Simulation summary

| Compound | Space group | Case | Functional | Computed band gap [eV] | measured |
|---|---|---|---|---|---|
| Ta₂V₂CN | P3m1 | in the Ta₂Nb₂CN lattice | r2SCAN+SOC | 0.0 | - |
| Ti₃Cu₄ | I4/mmm | +2% isotropic strain within the (001) plane | LDA | 0.0 | - |
| SrLiO₂ | P4/mmm | in the SrAgO₂ lattice | HSE06 | 0.0 | - |
| Sn₂TiTe₆ | P3̄m1 | - | BEEF-vdW | 0.0 | - |
| WPt5 | P-62m | at 6 GPa | HSE12s | 0.0 | - |
| Ca₂CN₂O | R3̄m | - | HSE06 | 5.0 | - |
| K₂CdBr₄ | C2/m | - | LAK | 3.6 | - |
| Hf3MoSi2 | Cmmm | - | r2SCAN | 0.0 | - |
| PbSi7C2Ge6 | Imm2 | +1.6% uniaxial strain along [001] | BEEF-vdW | 0.0 | - |
| CdBeSSe | Pmn2₁ | +0.8% isotropic strain within the (001) plane | HSE06 | 3.0 | - |
| ScRhS | F4̄3m | - | PBEsol | 0.0 | - |
| Mg₂SnGeN₄ | Pc | - | HSE06 | 3.1 | - |
| SnSi2CGe2 | I-4m2 | - | r2SCAN | 0.0 | - |
| CaCuPtSi2 | I-4m2 | - | MS1 | 0.0 | - |
| V₂SiSb₃ | P4̄m2 | in the Ti₂SiSb₃ lattice | AM05 | 0.0 | - |
| Ca₄Cd₄SiGe₃ | I4mm | - | HSE06 | 0.0 | - |
| Cs₂AuGaH₆ | Cm | - | DD-RSH-CAM | 5.5 | - |
| zinc blende ZnO | - | +1.2% strain applied along the [001] axis | PBEsol0 | 3.0 | unstrained ZnO (zinc blende, F-43m): band gap = 3.27 eV |
| KInF₂Cl₂ | P4/mmm | - | PBEsol+D3 | 3.1 | - |
| hexagonal iron monogermanide | P6/mmm | - | HSE06 | 0.0 | band gap = 0 eV (hexagonal kagome (CoSn type), metallic, no gap) |
| orthorhombic CsPbBr3 | Pnma | - | HSE06 | 3.7 | - |
| Mg₂Al₂S₃Te₂ | P3̄m1 | pressure: 3 GPa | DD-RSH-CAM+SOC | 2.8 | - |
| Ba3SrO4 | Cmmm | - | HSE06 | 3.4 | - |
| zinc orthogermanate | I4̄2m | - | B1WC | 3.7 | Zn2GeO4 (R-3): band gap = 4.4 eV (powder, diffuse reflectance) |